DFT results

Si6GeC5 (P31m, no. 157), uniaxial strain ε = +3% along [11-20] by r2SCAN meta-GGA => atomic volume 12.0 Å³/atom
In-Ga compound InGa (Aem2, no. 39) by PET-OMAD-S (machine-learned potential) => atomic volume 23.6 Å³/atom
α′-CoFe by PET-OMat-S (machine-learned potential) => atomic volume 11.5 Å³/atom [measured: volume 11.66 Å³/atom (diffraction)]
indium oxide (In2O3) (C2/m, no. 12), uniaxial strain ε = +0.5% along [001] by PET-MAD-S 1.6+D3(BJ) (machine-learned potential) => atomic volume 13.1 Å³/atom [measured: unstrained In2O3 (R-3c): volume 12.61 Å³/atom (diffraction)]